Calculated properties

Q: What does r2SCAN meta-GGA give for IrRu9 (space group P-6m2)?
A: The density is 13.43 g/cm³, the mean distance to the nearest neighbour is 2.641 Å, the lattice constant a is 2.711 Å, the lattice constant c is 21.41 Å and the mean distance from the Ir site to its 12 nearest neighbours is 2.705 Å.

In experiments on HgS (F-43m), the density is 7730 kg/m³ (β, 298 K) and a = 5.86 Å (zinc blende).
Q: What does r2SCAN meta-GGA give for beta-HgS (space group F-43m)?
A: The density is 7.381 g/cm³, the mean distance to the nearest neighbour is 2.571 Å, the lattice constant a is 5.938 Å and the shortest distance from Hg to another atom is 2.571 Å.

Task: estimate the r2SCAN meta-GGA result for Ti2Ca2O5 (space group P4/mmm).
Answer: density 3.905 g/cm³, mean distance to the nearest neighbour 2.092 Å, lattice constant a 3.874 Å, lattice constant c 7.250 Å and mean distance from the Ca site to its first shell of neighbours 2.674 Å

In the lab, Ga5IrU (P4/mmm) shows a = 4.317, c = 6.745 Å.
Task: estimate the DFT (PBEsol) result for Ga5IrU (space group P4/mmm).
Answer: density 10.52 g/cm³, mean distance to the nearest neighbour 2.647 Å, lattice constant a 4.292 Å, lattice constant c 6.675 Å and mean distance from the Ir site to its 8 nearest neighbours 2.536 Å

Task: estimate the r2SCAN meta-GGA result for BaPbTe2 (space group P4/mmm).
Answer: density 6.268 g/cm³, mean distance to the nearest neighbour 3.409 Å, lattice constant a 4.821 Å, lattice constant c 6.838 Å and mean distance from the Pb site to its 6 nearest neighbours 3.412 Å

Q: What does r2SCAN meta-GGA give for Ru3Si (space group Fm-3m)?
A: The density is 10.15 g/cm³, the mean distance to the nearest neighbour is 2.601 Å, the lattice constant a is 6.006 Å and the mean distance from the Ru site to its 8 nearest neighbours is 2.601 Å.

Q: What does r²SCAN+rVV10 give for Ni2W2S3Se5 (space group P3m1)?
A: The density is 7.111 g/cm³, the mean distance to the nearest neighbour is 2.395 Å, the lattice constant a is 3.362 Å, the lattice constant c is 23.28 Å and the mean distance from the Ni site to its 6 nearest neighbours is 2.326 Å.

Q: What does r2SCAN meta-GGA give for BiAg3Ca3P2 (space group P-6)?
A: The density is 5.970 g/cm³, the mean distance to the nearest neighbour is 2.827 Å, the lattice constant a is 7.278 Å, the lattice constant c is 4.334 Å and the mean distance from the Bi site to its 9 nearest neighbours is 3.091 Å.